DFT results

formula	symmetry	case	method	result	measured
BeBa2As2	#58	-	r²SCAN	calculated smallest direct band-gap energy E_g,dir 1.13 eV	-
LiNa5O3	#12	-	PBE	calculated smallest direct band-gap energy E_g,dir 2.07 eV	-
ordered K0.5Li1.5S	#129	-	r2SCAN+rVV10	calculated smallest direct band-gap energy E_g,dir 3.98 eV	-
CrKF4	#63	-	r2SCAN+U	calculated smallest direct band-gap energy E_g,dir 3.15 eV	-
TiYLiO4	#57	-	HSE06	calculated smallest direct band-gap energy E_g,dir 4.00 eV	-
CrMn2Cl6	#58	-	r2SCAN+U	calculated smallest direct band-gap energy E_g,dir 1.39 eV	-
Rb3SbBrCl5	#1	spin polarisation off	r2SCAN+rVV10	calculated smallest direct band-gap energy E_g,dir 3.70 eV	-
CuCsBr3	#20	-	r2SCAN+rVV10	calculated smallest direct band-gap energy E_g,dir 0.67 eV	-
TlRbO2	#122	-	HSE06	calculated smallest direct band-gap energy E_g,dir 1.70 eV	-
HgSrO2	#166	-	HSE06	calculated smallest direct band-gap energy E_g,dir 4.20 eV	-
Fe2KOF5	#123	-	r2SCAN+U	calculated smallest direct band-gap energy E_g,dir 3.32 eV	-
zinc-blende AlAs	F-43m	-	HSE06	calculated smallest direct band-gap energy E_g,dir 2.85 eV; theoretical density 3.69 g/cm3; E_compound − E_competing phases -615 meV per atom	smallest direct gap 3.02 eV (at room temperature), density 3.76 g/cm³ (zincblende)
CaLu2HfO6	Pc	-	HSE06	calculated smallest direct band-gap energy E_g,dir 6.54 eV	-
BeNi2O5	P3m1	-	HSE06	calculated smallest direct band-gap energy E_g,dir 1.92 eV	-
MoThCs2O6	#225	-	HSE06	calculated smallest direct band-gap energy E_g,dir 3.21 eV; theoretical density 7.25 g/cm3; E_compound − E_competing phases 317 meV per atom	-
Hf2Lu2O7	#1	-	HSE06	calculated smallest direct band-gap energy E_g,dir 5.81 eV; calculated E_gap with SO coupling 5.74 eV; E_compound − E_competing phases 29 meV per atom	-